PBE0@PBE predicts that hexagonal perovskite CsMgCl3 (-0.5% biaxial strain in the (0001) plane) has a calculated band gap of 7.2 eV. Experiment gives unstrained CsMgCl3 (P63/mmc) a band gap of 8.5 eV.
r2SCAN gives Ni3Au (space group R-3m) a density of states within about 0.2 eV of the Fermi level of 0.938 states/eV per atom, a mean Fermi velocity of 3.460 10⁵ m/s, a spin polarisation near the Fermi level of -69.73 % and a largest spin moment on one atom of 0.840 μB.
PBEsol predicts that Cd2Zn2S3Se (space group P3m1, no. 156) (+1.5% biaxial strain in the (0001) plane, other dimensions held) has a calculated band gap of 0.7 eV.
PBEsol predicts that Zn5S3Se2 (space group R3m) has a hole mass (harmonic mean over directions) of 0.336 m_e.
optB88-vdW predicts that lead sulfide (PbS) (space group F-43m, no. 216) has a volume of 38 Å³ per atom. As measured, PbS (Fm-3m) has a volume of 26.15 Å³/atom (diffraction).
PBE+U gives YMn2SbO6 (space group R3, no. 146) a net moment of 0.0 μB per atom.
PBE predicts that delta-MoN (space group P63mc) (+2% biaxial strain in the (0001) plane) has a lattice constant a of 5.868 Å, a lattice constant c of 5.595 Å, a density of 8.755 g/cm³, a mean distance to the nearest neighbour of 2.157 Å, a shortest distance from Mo to its first shell of neighbours of 2.145 Å and a longest distance from Mo to its first shell of neighbours of 2.241 Å. Experiment gives unstrained MoN (P63mc) a = 5.737, c = 5.619 Å (powder, neutron diffraction). Experiment gives unstrained MoN (phase not stated) a density of 9180 kg/m³.
PBEsol predicts that zinc-blende SiGe (space group F-43m, no. 216) has a shear modulus (Hill average) of 55.37 GPa, a Young's modulus (Hill average) of 135.3 GPa, an energy relative to the P3m1 structure of -0.84 meV/atom, a Poisson's ratio (Hill average) of 0.222 and a Vickers hardness (empirical estimate) of 8.360 GPa.
PET-MAD-S 1.6 (machine-learned potential) predicts that Si2N2O (space group Cmc21) (-4.5% biaxial strain in the (001) plane) has a volume of 11 Å³ per atom. Experimentally, unstrained Si2N2O (Cmc21) has a volume of 11.76 Å³/atom (diffraction).
PET-MAD-S 1.6 (machine-learned potential) gives the W-Cu compound WCu (space group P4/nmm, no. 129) (+1.6% biaxial strain in the (100) plane) an energy relative to the unstrained cell of 6.181 meV/atom and a mean in-plane stress, positive in tension of 4.289 GPa.
PBE predicts that cadmium zinc sulfide (CdZn2S3) (space group P3m1, no. 156) (-3.6% uniaxial strain along [1-100], other dimensions held) has a hole mass (harmonic mean over directions) of 0.506 m_e, an energy relative to the unstrained cell of 9.465 meV/atom and a uniaxial stress, positive in tension of -3.687 GPa.
PBEsol predicts that AlTaO4 (space group P-4m2) (on the lattice of ScTaO4) has a calculated smallest direct gap of 2.569 eV.